Calculated properties

GaOs3 (Fm-3m, no. 225) was studied in PET-OMat-S (machine-learned potential), where its volume equals 14.6 Å³ per atom. Within GGA-PBE, La2CoZrO6 (Fm-3m) (remark: not the ground state; doubtful) is found to have a volume of 13.2 Å³ per atom. rock-salt thallium(I) bromide (Fm-3m, no. 225) was studied in PBE+SOC, where its volume equals 38.5 Å³ per atom. When TlBr (Pm-3m) is measured, the volume is 31.52 Å³/atom (diffraction). ZnHgSeTe (P3m1, no. 156) was studied in PET-OMat-S (machine-learned potential), where its volume equals 30.1 Å³ per atom. HfTi2SrO6 (P4/mmm, no. 123) was studied in MACE-MPA-0 (machine-learned potential), where its volume equals 11.8 Å³ per atom. Within PBE+D3(BJ), ordered TaS0.75Se1.25 (Pm, no. 6) (under biaxial strain of +1% in the (001) plane) is found to have a volume of 21.0 Å³ per atom. ordered Sn0.5Si2.5C (Cm, no. 8) (under biaxial strain of +1.5% in the (001) plane) was studied in MACE-MPA-0 (machine-learned potential), where its volume equals 16.7 Å³ per atom. Within GGA-PBEsol, ordered Mg0.25Zn0.75O (Pm, no. 6) is found to have a volume of 11.9 Å³ per atom. W5Mo2 (Fmmm) was studied in SevenNet-0 (machine-learned potential), where its volume equals 16.2 Å³ per atom. Within PET-OMAD-S (machine-learned potential), GaLuO3 (P63/mmc, no. 194) (under biaxial strain of +0.5% in the (0001) plane) is found to have a volume of 12.0 Å³ per atom. Within GGA-PBE, GaTa (P4/mmm, no. 123) is found to have a volume of 16.6 Å³ per atom. ordered Zr0.5Ti0.5 (Pm-3m, no. 221) was studied in GGA-PBE, where its volume equals 19.9 Å³ per atom.